Calculated properties

rhombohedral yttrium gallium aluminum arsenide (Y2Ga2AlAs5) [R3m] by PBEsol -> average volume per atom 26.5 Å^3/atom
hexagonal V2Rh3Ir3 intermetallic [P-6m2] by r²SCAN -> average volume per atom 13.6 Å^3/atom
orthorhombic ScZnSn intermetallic [Cmcm] by PET-MAD-S 1.6 (machine-learned potential) -> average volume per atom 19.7 Å^3/atom
Cd3HgSe3Te [Cm] by r2SCAN+D3(BJ)-ATM -> average volume per atom 30.1 Å^3/atom
tetragonal SrCuSeF [P4/nmm] by AM05 -> average volume per atom 17.7 Å^3/atom [measured: volume = 18.25 Å³/atom (diffraction)]
tetragonal iron cobalt antimonide (FeCo2Sb) [I4/mmm], -1.5% biaxial strain in the (001) plane by CHGNet 0.3.0 (machine-learned potential) -> average volume per atom 13.3 Å^3/atom
Mg5ZnO6 [P31m] by rigid-ion Morse (force field) -> average volume per atom 12.0 Å^3/atom
Ca2Co3Pt [R-3m] by r²SCAN -> average volume per atom 16.5 Å^3/atom
orthorhombic hafnium vanadium iridium oxide (Hf2VIrO8) [Cmm2] by PBEsol -> average volume per atom 11.3 Å^3/atom
tetragonal Cu2InBSe4 [I-4] by PBEsol -> average volume per atom 20.1 Å^3/atom
tetragonal OsGa3 intermetallic [P4_2/mnm] by PET-OMAD-S (machine-learned potential) -> average volume per atom 17.7 Å^3/atom
tetragonal strontium barium zinc nitride (SrBaZnN2) [I4mm] by SevenNet-l3i5 (machine-learned potential) -> average volume per atom 21.5 Å^3/atom
tetragonal Rh2Cd3AuZn6 intermetallic [I4mm] by r2SCAN+SOC -> average volume per atom 15.8 Å^3/atom
Y2AsSe [Pmmn] by LDA -> average volume per atom 22.8 Å^3/atom
tetragonal cadmium silver titanium sulfide (CdAg2TiS4) [I-4] by r2SCAN+rVV10 -> average volume per atom 23.0 Å^3/atom
monoclinic tin sulfide (Sn2S3) [C2/m] by optPBE-vdW -> average volume per atom 24.5 Å^3/atom [measured: Sn2S3 (Pnma): volume = 23.34 Å³/atom (diffraction)]
monoclinic AlGaAsSb [Cc] by PBEsol -> average volume per atom 25.6 Å^3/atom
trigonal Al6P5Sb [P3m1] by GFN1-xTB (tight binding) -> average volume per atom 22.0 Å^3/atom
monoclinic barium sulfide (Ba6S5) [C2/m] by PET-MAD-S 1.6+D3(BJ) (machine-learned potential) -> average volume per atom 35.0 Å^3/atom
monoclinic CaBiS2Br [C2/m], +3% biaxial strain in the (010) plane by PBEsol -> average volume per atom 27.7 Å^3/atom
monoclinic Mo2SSe3 [C2/m] by r2SCAN+rVV10 -> average volume per atom 20.1 Å^3/atom
rhombohedral rubidium cadmium phosphide (Rb4CdP2) [R-3m] by HSEsol -> average volume per atom 39.3 Å^3/atom
tetragonal yttrium scandium indium nitride (YScIn2N4) [I-4m2] by r²SCAN -> average volume per atom 12.9 Å^3/atom
tetragonal SnGeSeTe [P4mm], at 3 GPa by SOGGA11 -> average volume per atom 24.5 Å^3/atom